AuCu3Sn4 (C2/m) by r²SCAN -> lattice parameter along the a axis 12.58 Å, lattice parameter b 4.221 Å, lattice constant c 7.256 Å, density 9.079 g/cc, average nearest-neighbor distance ⟨d_NN⟩ 2.606 Å, angle between the a and c axes of the conventional cell 125.0 degrees
Hf3Ga2 (P4/mbm), +3% (001) biaxial strain by r²SCAN -> lattice parameter along the a axis 7.442 Å, lattice constant c 3.478 Å, density 11.64 g/cc, average nearest-neighbor distance ⟨d_NN⟩ 2.714 Å, minimum first-shell coordination distance d_min of Ga 2.571 Å, distance from gallium to the furthest atom in its first coordination sphere 2.956 Å
Zr5Ge3 (P63/mcm), at 12 GPa by r²SCAN -> lattice parameter along the a axis 7.885 Å, lattice constant c 5.445 Å, density 7.634 g/cc, average nearest-neighbor distance ⟨d_NN⟩ 2.704 Å, minimum first-shell coordination distance d_min of Zr 2.697 Å, distance from zirconium to the furthest atom in its first coordination sphere 3.427 Å [expt.: Zr5Ge3 (Mn5Si3 type, P63/mcm) at ambient pressure: a = 7.99 Å (at 31.2% Ge), density = 7.29 g/cm³ (x-ray density)]
Ba2SrTi3O9 (Cm) by r²SCAN -> lattice parameter along the a axis 16.92 Å, lattice parameter b 5.634 Å, lattice constant c 3.975 Å, density 5.696 g/cc, average nearest-neighbor distance ⟨d_NN⟩ 2.068 Å, angle between the a and c axes of the conventional cell 90.13 degrees
In3Te4 (R-3m), uniaxially strained by +3% along [0001] by r2SCAN+D3(BJ) -> lattice parameter along the a axis 4.255 Å, lattice constant c 42.48 Å, density 6.394 g/cc, average nearest-neighbor distance ⟨d_NN⟩ 2.934 Å, minimum first-shell coordination distance d_min of In 2.864 Å, distance from indium to the furthest atom in its first coordination sphere 3.219 Å [expt.: unstrained In3Te4 (hR7, R-3m): a = 4.27, c = 40.9 Å]
BAlN2 (Pca21), +3% (001) biaxial strain by r²SCAN -> lattice parameter along the a axis 4.954 Å, lattice parameter b 6.055 Å, lattice constant c 4.326 Å, density 3.368 g/cc, average nearest-neighbor distance ⟨d_NN⟩ 1.676 Å, minimum first-shell coordination distance d_min of B 1.574 Å
Ca3SiO (Imma), uniaxially strained by +1% along [100] by HSE -> lattice parameter along the a axis 6.720 Å, lattice parameter b 9.398 Å, lattice constant c 6.666 Å, density 2.592 g/cc, average nearest-neighbor distance ⟨d_NN⟩ 2.513 Å, minimum first-shell coordination distance d_min of Si 3.097 Å [expt.: Ca3SiO (Imma): a = 6.668, b = 9.43, c = 6.668 Å (single crystal, 295 K, single-crystal XRD, on the paper's own axes)]
Cu2HgSnSSe3 (Cm), uniaxially strained by -1% along [001] by r²SCAN -> lattice parameter along the a axis 8.204 Å, lattice parameter b 8.240 Å, lattice constant c 6.910 Å, density 6.251 g/cc, average nearest-neighbor distance ⟨d_NN⟩ 2.397 Å, minimum first-shell coordination distance d_min of Sn 2.465 Å
C20H17N3O3 (P1) by rVV10 -> lattice parameter along the a axis 5.458 Å, lattice parameter b 8.869 Å, lattice constant c 9.294 Å, density 1.408 g/cc, average nearest-neighbor distance ⟨d_NN⟩ 1.147 Å, minimum first-shell coordination distance d_min of C 1.087 Å [expt.: a = 5.707, b = 8.886, c = 9.503 Å (single crystal, 293 K, single-crystal X-ray diffraction, on the paper's own axes)]
NpP (P63/mmc) by GGA-PBEsol -> lattice parameter along the a axis 4.032 Å, lattice constant c 6.036 Å, density 10.48 g/cc, average nearest-neighbor distance ⟨d_NN⟩ 2.774 Å
gamma-Cu3Sn (Fm-3m), at 16 GPa by r²SCAN -> lattice parameter along the a axis 5.890 Å, density 10.06 g/cc, average nearest-neighbor distance ⟨d_NN⟩ 2.550 Å, minimum first-shell coordination distance d_min of Sn 2.550 Å, distance from tin to the furthest atom in its first coordination sphere 2.550 Å, ΔV/V_0 -9.403 % [expt.: Cu3Sn (D0_3, Fm-3m) at ambient pressure: a = 6.117 Å; Cu3Sn (phase not stated) at ambient pressure: density = 8.9 g/cm³ (298 K)]
La3LuBiSb3 (Amm2), +0.75% (001) biaxial strain by r²SCAN -> lattice parameter along the a axis 4.614 Å, lattice parameter b 13.04 Å, lattice constant c 9.097 Å, density 7.073 g/cc, average nearest-neighbor distance ⟨d_NN⟩ 3.201 Å, minimum first-shell coordination distance d_min of Bi 3.185 Å
ordered ZrSe1.2Te0.8 (P-3m1), +1% (0001) biaxial strain by r2SCAN+rVV10 -> lattice parameter along the a axis 3.897 Å, lattice constant c 32.03 Å, density 5.678 g/cc, average nearest-neighbor distance ⟨d_NN⟩ 2.769 Å, minimum first-shell coordination distance d_min of Se 2.685 Å, distance from selenium to the furthest atom in its first coordination sphere 2.717 Å
WOCl2 (tungsten oxydichloride) (C2/m), at 1.5 GPa by r2SCAN+rVV10 -> lattice parameter along the a axis 12.47 Å, lattice parameter b 3.779 Å, lattice constant c 6.398 Å, density 6.192 g/cc, average nearest-neighbor distance ⟨d_NN⟩ 2.160 Å, minimum first-shell coordination distance d_min of W 1.891 Å [expt.: WOCl2 (monoclinic) at ambient pressure: density = 5.92 g/cm³]
C10H18Br2N4S2Sn (P-1), uniaxially strained by -2.4% along [010] by r2SCAN+D3(BJ) (remark: doubtful: the cells may differ in a second way, such as a distortion that only some of them made, so their differences needn't come from the stated change) -> lattice parameter along the a axis 6.972 Å, lattice constant c 8.671 Å, density 2.196 g/cc, minimum first-shell coordination distance d_min of Br 2.386 Å, distance from bromine to the furthest atom in its first coordination sphere 2.386 Å, ⟨ε_⊥⟩ 0.299 % [expt.: C10H18Br2N4S2Sn (P-1): a = 8.641, b = 7.236, c = 7.337 Å (293 K, X-ray diffraction, on the paper's own axes)]
CsTaAs2O8 (C2/m), +1% biaxial strain in the (010) plane by HSE -> lattice parameter along the a axis 9.058 Å, lattice parameter b 5.443 Å, lattice constant c 9.232 Å, density 4.325 g/cc, average nearest-neighbor distance ⟨d_NN⟩ 1.827 Å, minimum first-shell coordination distance d_min of As 1.632 Å
Nd2MnReSn2 (P-4m2) by GGA-PBEsol (remark: doubtful) -> lattice parameter along the a axis 4.432 Å, lattice constant c 7.135 Å, density 9.087 g/cc, average nearest-neighbor distance ⟨d_NN⟩ 2.846 Å, minimum first-shell coordination distance d_min of Mn 2.715 Å, distance from manganese to the furthest atom in its first coordination sphere 2.715 Å
Nb2SnReSe8 (Cm) by r2SCAN+rVV10 -> lattice parameter along the a axis 13.04 Å, lattice parameter b 3.444 Å, lattice constant c 12.35 Å, density 6.819 g/cc, average nearest-neighbor distance ⟨d_NN⟩ 2.577 Å, angle between the a and c axes of the conventional cell 99.83 degrees
BaCa3S4 (Cmmm), Cmmm order by HSE -> lattice parameter along the a axis 8.354 Å, lattice parameter b 11.79 Å, lattice constant c 4.161 Å, density 3.126 g/cc, average nearest-neighbor distance ⟨d_NN⟩ 2.896 Å
LaCo (P63/mmc), -0.5% (0001) biaxial strain by GGA-PBEsol -> lattice parameter along the a axis 4.640 Å, lattice constant c 4.581 Å, density 7.694 g/cc, average nearest-neighbor distance ⟨d_NN⟩ 2.602 Å, minimum first-shell coordination distance d_min of Co 2.291 Å, distance from cobalt to the furthest atom in its first coordination sphere 2.291 Å
Nb2CoAl4 (Cm), spins ferromagnetic by r²SCAN -> lattice parameter along the a axis 10.55 Å, lattice parameter b 2.965 Å, lattice constant c 7.026 Å, density 5.436 g/cc, average nearest-neighbor distance ⟨d_NN⟩ 2.611 Å, angle between the a and c axes of the conventional cell 101.5 degrees
Hf3Nb4N7 (C2/m) by r²SCAN -> lattice parameter along the a axis 10.36 Å, lattice parameter b 3.140 Å, lattice constant c 9.697 Å, density 10.60 g/cc, average nearest-neighbor distance ⟨d_NN⟩ 2.196 Å, angle between the a and c axes of the conventional cell 93.59 degrees
LaLuAl2O6 (P4/mmm) by HSE -> lattice parameter along the a axis 5.263 Å, lattice constant c 3.707 Å, density 7.502 g/cc, average nearest-neighbor distance ⟨d_NN⟩ 2.009 Å
β-lead monoxide by r2SCAN+rVV10 -> lattice parameter along the a axis 5.921 Å, lattice parameter b 5.503 Å, lattice constant c 4.721 Å, density 9.637 g/cc, average nearest-neighbor distance ⟨d_NN⟩ 2.233 Å, minimum first-shell coordination distance d_min of Pb 2.233 Å [expt.: a = 5.893, b = 5.49, c = 4.753 Å (orthorhombic beta, powder, 295 K, Pbcm setting, neutron diffraction, on the paper's own axes), density = 9.64 g/cm³ (yellow, orthorhombic (massicot), 303 K, X-ray)]